Computed values

When NbSbW2 (P4_2/mmc) is calculated with DFT-r2SCAN, the volume per atom is 17.1 Å³ per atom.
We ran PET-MAD-S 1.6+D3(BJ) (machine-learned potential) on potassium hexafluorotantalate (R-3m) and found that its volume per atom is 15.0 Å³ per atom.
We ran DFT-PBEsol on N6TiZn3Zr2 (P31m) and found that its volume per atom is 11.6 Å³ per atom.
When N3Ta2Zr (P-62c) is calculated with r2SCAN-L, the volume per atom is 12.1 Å³ per atom.
We ran DFT-HSE06 on W8Hg (I4/mmm) (+3.6% uniaxial strain along [001]) and found that its volume per atom is 16.5 Å³ per atom.
We ran PET-MAD-S 1.6 (machine-learned potential) on GaNbF6 (Fm-3m) and found that its volume per atom is 24.0 Å³ per atom.
We ran r2SCAN+D4 on Bi4CaO8Sr (Cm) (ε_biax = +1.2% in the (100) plane) and found that its volume per atom is 17.9 Å³ per atom.
We ran r2SCAN+D3(BJ)-ATM+SOC on YVS4 (P-1) (at 3 GPa) and found that its volume per atom is 22.1 Å³ per atom.
When aluminum phosphide (P4_2/mnm) (ε_biax = +1.5% in the (100) plane) is calculated with SG4, the volume per atom is 21.2 Å³ per atom.
We ran GAM on As2GaIn3N2 (Cm) (ε_biax = +1% in the (010) plane) and found that its volume per atom is 21.8 Å³ per atom.
When PbSSeSn (R-3m) (ε_biax = -2% in the (0001) plane) is calculated with DFT-PBEsol, the volume per atom is 25.5 Å³ per atom.
When AuSn2 (Pnnm) is calculated with BEEF-vdW (remark: doubtful: it relaxed to a cell whose proportions differ from the given one's by over 8%), the volume per atom is 27.2 Å³ per atom. In experiments on AuSn2 (Pbca), the volume is 23.88 Å³/atom (diffraction).
When Cu7Rh (P4/mmm) is calculated with DFT-HSE06, the volume per atom is 12.2 Å³ per atom.
We ran HSEsol on zirconium diselenide (P2_1/m) and found that its volume per atom is 22.6 Å³ per atom.
We ran TM on HfMgPtZn (F-43m) (ε_biax = -1.5% in the (001) plane) and found that its volume per atom is 16.4 Å³ per atom.
We ran DFT-r2SCAN on Ge4Ni2Ru (R-3m) and found that its volume per atom is 14.9 Å³ per atom.
We ran optB86b-vdW on Se2Te (C2) (remark: doubtful: it relaxed to a cell whose proportions differ from the given one's by over 8%) and found that its volume per atom is 27.4 Å³ per atom.
We ran DFT-r2SCAN on Mo4Nb2PtRh (Pmmm) and found that its volume per atom is 15.9 Å³ per atom.
We ran DFT-HSE06 on As4Ga7N3 (R3) and found that its volume per atom is 17.0 Å³ per atom.
When lime (calcium oxide) (ε_biax = +1.6% in the (111) plane) is calculated with DFT (LDA), the volume per atom is 13.3 Å³ per atom. Experimentally, unstrained CaO (Fm-3m) has a volume of 13.97 Å³/atom (293 K, diffraction).
When AgAl3Li2Te6 (P31m) is calculated with LC-ωPBE, the volume per atom is 25.4 Å³ per atom.
When Al3Rh4Ti (P4/mmm) is calculated with r2SCAN+SOC, the volume per atom is 13.6 Å³ per atom.
When Mo2Rh (I4/mmm) is calculated with DFT-r2SCAN, the volume per atom is 15.0 Å³ per atom.
We ran HSE06+D3 on Se2S (C2) (-0.5% biaxial strain in the (010) plane) and found that its volume per atom is 29.0 Å³ per atom.